ScY2InO6 (space group R3, No. 146)
functional: MACE-MPA-0 (machine-learned potential)
C44: 63.58 GPa
VRH Poisson's ratio: 0.309
polycrystalline longitudinal sound velocity: 6.576 km/s
shear sound speed (polycrystalline): 3.454 km/s
elastic-constant Debye temperature TD: 480.8 K

tetragonal Mo5Si3 (space group I4/mcm), +3% biaxial strain in the (110) plane
functional: PBEsol
atomic volume: 14.6 Å³ per atom
lab value: unstrained Mo5Si3 (I4/mcm): volume 14.17 Å³/atom (diffraction)

AsTaF8 (space group Cmmm, No. 65), pressure: 1.5 GPa
functional: PBE+D3(BJ)
distance from tantalum to the furthest atom in its first coordination sphere: 1.953 Å
relative volume change: -8.447 %

ferroelectric LiNbO3 (space group R3c)
functional: MACE-MPA-0 (machine-learned potential)
atomic volume: 11.2 Å³ per atom
lab value: volume 10.61 Å³/atom (293 K, diffraction)